Sc2SbTe (space group P4/mmm, tetragonal) by r²SCAN+rVV10 -> average Sc Bader charge 1.56 e, average Sb Bader charge -1.68 e, average Te Bader charge -1.43 e
NaBaCrF6 (space group P312) by r²SCAN+U shifted to the HSE06 gap -> threshold energy for direct absorption of 1 per micrometer 6.09 eV, calculated offset of the absorption onset above the band gap 0.14 eV, threshold energy for direct absorption of 10 per micrometer 8.72 eV, 589 nm absorption coefficient due to k-conserving transitions 0.00 per μm, ideal PCE at 0.5 μm absorber thickness (direct transitions only) 0.0 %
KTlAs2O7 (space group P1) by DFT (r2SCAN) -> average atomic basin volume of potassium from Bader analysis 20.8 Å3, average atomic basin volume of thallium from Bader analysis 15.3 Å3, average atomic basin volume of arsenic from Bader analysis 8.0 Å3, average atomic basin volume of oxygen from Bader analysis 16.6 Å3
Co3Rh2 intermetallic (space group Immm, orthorhombic) by DFT (r2SCAN) -> atomic volume 12.4 A^3/atom
Li2CuMgF6 (space group P1) by DFT (r2SCAN) -> minimum lithium–fluorine bond distance d_min 1.87 Å, minimum copper–fluorine bond distance d_min 1.91 Å, minimum magnesium–fluorine bond distance d_min 1.94 Å
Sn3Sb (space group P4/mmm) by r²SCAN+rVV10 -> N(EF) including spin-orbit coupling 0.58 per eV per atom
Ca2RhCuSn4 intermetallic (space group Amm2, orthorhombic) by DFT (r2SCAN) -> CIE 1976 lightness 76, color coordinate a* 0.00, b* value 0.00, CIELAB chroma 0.00
Cs3CeF6 (space group Fm-3m) by r²SCAN+U -> 5p-projected electron count per Cs site in the occupied bands 6.0, Cs 5p-band center vs. VBM (occupied states) -9.97 eV, 5d-projected electron count per Ce site in the occupied bands 1.0, Ce 5d-band center vs. VBM (occupied states) -6.04 eV, 4f-projected electron count per Ce site in the occupied bands 1.2, Ce 4f-band center vs. VBM (occupied states) -0.53 eV
Na2TlMoF6 (sodium thallium molybdenum fluoride) (space group P21/c, monoclinic) by r²SCAN+U -> calculated smallest direct band-gap energy Eg,dir 3.29 eV, calculated band gap including spin-orbit coupling 2.87 eV
CaLaCuZn intermetallic (space group F-43m, cubic) by DFT (r2SCAN) -> enthalpy of formation -0.20 eV atom⁻¹
MoRhP (molybdenum rhodium phosphide) (space group Pnma, orthorhombic) by DFT (r2SCAN) -> ħω_p 2.36 eV, root mean square (RMS) electron velocity on the Fermi surface 2.93 ×10⁵ m/s, ρλ 27.4 ×10⁻¹⁶ Ω m², ωp,min 1.89 eV, maximum plasma frequency 2.98 eV, best-axis ρλ 17.2 ×10⁻¹⁶ Ω m²
AmBa6Cl2F12 (space group P-6, hexagonal) by DFT (r2SCAN) -> atomic volume 19.0 A^3/atom
Ba4Mn2PtO10 (barium manganese platinum oxide) (space group Cmce, orthorhombic) by r²SCAN+U -> enthalpy of formation -2.40 eV atom⁻¹
Ba2Pd4GaSn (space group P-3m1) by DFT (r2SCAN) -> DOS at the Fermi level 0.52 per eV per atom
Y3Rh2Ge3 (yttrium rhodium germanide) (space group Cmcm, orthorhombic) by DFT (r2SCAN) -> minimum rhodium–germanium bond distance d_min 2.47 Å, minimum yttrium–germanium bond distance d_min 3.00 Å
NiPO4 (space group Pnma) by r²SCAN+U -> elastic stiffness constant C11 151 GPa, elastic stiffness constant C12 13.9 GPa, elastic stiffness constant C13 34.1 GPa, elastic stiffness constant C22 171 GPa, elastic stiffness constant C23 15.9 GPa, elastic stiffness constant C33 150 GPa
Rb2AgNbS4 (rubidium silver niobium sulfide) (space group Fddd, orthorhombic) by r²SCAN+rVV10 -> modulus of rigidity 9.8 GPa, Young's modulus 25.5 GPa, Poisson's ratio 0.29, density 3.59 g/cc, bulk modulus of elasticity 19.2 GPa, elastic anisotropy index Aᵁ 1.6
MnFeSn (space group Cmcm) by DFT (r2SCAN) -> d ln M/d ln V 0.57, bulk modulus of elasticity 97.4 GPa
Ti3NiPt2 intermetallic (space group Cmmm, orthorhombic) by DFT (r2SCAN) -> elastic stiffness constant C11 249 GPa, elastic stiffness constant C12 164 GPa, elastic stiffness constant C13 155 GPa, elastic stiffness constant C22 247 GPa, elastic stiffness constant C23 152 GPa, elastic stiffness constant C33 309 GPa
YMn2Al intermetallic (space group Pmc21, orthorhombic) by DFT (r2SCAN) -> enthalpy of formation -0.25 eV atom⁻¹
Pd3SbAs (space group C2/m, monoclinic) by DFT (r2SCAN) -> free-carrier plasma energy without interband screening 3.78 eV, lowest of the three principal unscreened plasma energies 3.13 eV, position of the lowest plasmon resonance 13.04 eV, plasmonic quality factor −ε1/ε2 at 633 nm 0.47, αs (opaque sample) 36 %, visible light transmission (VLT) through a 10 nm film 25 %
Na2Pd2NpS4 (sodium palladium neptunium sulfide) (space group C2/m, monoclinic) by DFT (r2SCAN) -> enthalpy of formation -1.15 eV atom⁻¹
RhCaPN (space group P4/nmm, tetragonal) by DFT (r2SCAN) -> real dielectric function ε1(633 nm) 5.2, absorptive part ε2 of the complex permittivity for 633 nm light 2.7
Au6Zn2Ga (space group C2/m) by DFT (r2SCAN) -> N(EF) including spin-orbit coupling 0.28 per eV per atom
BaCuPO4Cl (space group P212121, orthorhombic) by r²SCAN shifted to the HSE06 gap -> refractive index at 589 nm for light polarized along a 1.74, refractive index at 589 nm for light polarized along b 1.78, c-axis refractive index at 589 nm 1.79
RbMgVI6 (rubidium magnesium vanadium iodide) (space group C2, monoclinic) by r²SCAN+U+rVV10 -> average Rb Bader charge 0.84 e, average Mg Bader charge 1.68 e, average V Bader charge 1.46 e, average I Bader charge -0.66 e
C4H5EuN2O7S (space group P21/c, monoclinic) by r²SCAN+rVV10 -> atomic volume 10.5 A^3/atom [lab value: volume = 10.64 Å³/atom (293 K, diffraction)]
Mg2ScCl6 (magnesium scandium chloride) (space group P-1, triclinic) by r²SCAN+rVV10 -> μ0M 0.057 T
K2SeF6 (space group P-3m1) by r²SCAN with spin–orbit coupling -> magnitude of the valence-band spin splitting 0.00 meV, VB spin-splitting coefficient α 0.00 eV Å, conduction-band spin splitting 0.00 meV, conduction-band spin-splitting constant α 0.00 eV Å
Cs3Pb2I2Cl5 (space group I4/mmm) by r²SCAN shifted to the HSE06 gap with spin–orbit coupling -> n(0) 1.98, high-frequency relative permittivity 3.94, refractive index at a wavelength of 589 nm 2.15, birefringence Δn at long wavelengths 0.099, optical anisotropy Δn (589 nm) 0.148, threshold energy for direct absorption of 1 per micrometer 1.97 eV
ZrTiCo intermetallic (space group P4/nmm, tetragonal) by DFT (r2SCAN) -> DOS at the Fermi level 0.85 per eV per atom
Cr3Rh4Ge (chromium rhodium germanide) (space group I4/mmm, tetragonal) by r²SCAN with spin–orbit coupling -> Rh orbital magnetic moment (spin quantization axis along c) 0.007 Bohr magnetons, Rh orbital moment for magnetization along the a axis 0.007 Bohr magnetons